Simulation summary

Calculations on intermetallic TiPd2Zn in P4/mmm with RPBE yield an average volume per atom of 15.7 A^3/atom. With PBE, we obtain for tungsten hafnium oxide (WHfO4) in P-42_1m an average volume per atom of 12.2 A^3/atom. With WC, we obtain for zinc telluride (ZnTe) in F-43m (+0.5% biaxial strain in the (110) plane) an average volume per atom of 29.0 A^3/atom. In experiments on unstrained ZnTe (F-43m), the volume is 28.22 Å³/atom (diffraction). With LDA, we obtain for iron cobalt boride (Fe5Co3B4) in Cm (-1.6% biaxial strain in the (010) plane) an average volume per atom of 8.1 A^3/atom.